Calculated properties

DFT-PBEsol gives O3-NaCrO2 (R-3m) (on the lattice of NaMoO2) a theoretical band gap of 0.45 eV.
PBE+D3(BJ) predicts that tin monoxide (Cmc21) (under 0.5 GPa pressure) has a volume of 17.2 Å³ per atom. Experimentally, SnO (Cmc21) at ambient pressure has a volume of 19.88 Å³/atom (diffraction).
DFT (LDA) gives Ge2Si3C3Sn2 (R3m) a formation energy of 0.48 eV per atom.
DFT (r2SCAN) predicts that ScCu2GaO4 (P-3m1) (+3% isotropic strain within the (0001) plane) has a mean electron effective mass of 0.49 electron masses.
DFT-PBE gives dihafnium nitride (P42/mnm) (-2.4% isotropic strain within the (110) plane) a density of states within about 0.2 eV of the Fermi level of 0.403 states/eV per atom.
DFT (r2SCAN) predicts that TaNbAsP (Pmm2) (-1.5% isotropic strain within the (001) plane) has an energy relative to the unstrained cell of 9.144 meV/atom and a mean in-plane stress, positive in tension of -5.701 GPa.
DFT-PBE gives nickel selenide (Fm-3m) (+1% isotropic strain within the (001) plane) a density of states within about 0.2 eV of the Fermi level of 0.797 states/eV per atom, a mean Fermi velocity of 6.585 10⁵ m/s, an energy relative to the unstrained cell of 2.477 meV/atom and a mean in-plane stress, positive in tension of 2.279 GPa.
GW (G0W0 from PBE) predicts that loellingite iron diarsenide has a theoretical band gap of 0.48 eV. Experimentally, it has a band gap of 0.2 eV (marcasite/loellingite type, 300 to 550 K, thermal gap, from slope Eg/2kT, resistivity vs temperature).
PET-MAD-S 1.6 (machine-learned potential) gives orthorhombic copper(II) selenide (remark: doubtful: it includes the strain energy of another functional's geometry) an energy relative to the P63/mmc structure of -1.83 meV/atom.
DFT-PBE gives In4Al2P3As3 (Pmm2) (-2% isotropic strain within the (001) plane) a theoretical smallest direct gap of 0.458 eV.
DFT-PBEsol predicts that Sr2RuNbO6 (I4/m) (+0.75% isotropic strain within the (001) plane) has a lattice constant a of 5.618 Å, a lattice constant c of 7.909 Å, a density of 6.190 g/cm³, a mean distance to the nearest neighbour of 2.116 Å, a shortest distance from Sr to its first shell of neighbours of 2.666 Å and a longest distance from Sr to its first shell of neighbours of 2.946 Å.
DFT-PBEsol gives Cs2AgGaF6 (Fm-3m) a lattice constant a of 8.752 Å, a density of 5.522 g/cm³ and a mean distance to the nearest neighbour of 2.212 Å.
DFT-PBE predicts that KBBF (KBe2BO3F2) (R32) (-0.75% isotropic strain within the (0001) plane) has a hole mass (harmonic mean over directions) of 2.395 m_e, an energy relative to the unstrained cell of 1.239 meV/atom and a mean in-plane stress, positive in tension of -1.918 GPa.
DFT-PBEsol gives VRhCd2 (Fm-3m) (remark: doubtful) a formation energy of 0.22 eV per atom.
DFT-PBE gives Ga3AlP4 (R3m) (under 1.5 GPa pressure) a lattice constant a of 3.869 Å, a lattice constant c of 75.79 Å, a density of 3.651 g/cm³, a mean distance to the nearest neighbour of 2.368 Å, a shortest distance from Ga to its first shell of neighbours of 2.367 Å and a longest distance from Ga to its first shell of neighbours of 2.374 Å.
DFT-PBE gives zinc indium sulfide (Fd-3m) (fixed NiIn2S4 cell) a theoretical band gap of 1.43 eV. In the lab, unstrained ZnIn2S4 (spinel, Fd-3m) shows a band gap of 2.4 eV (80 K, photoluminescence and resonant Raman).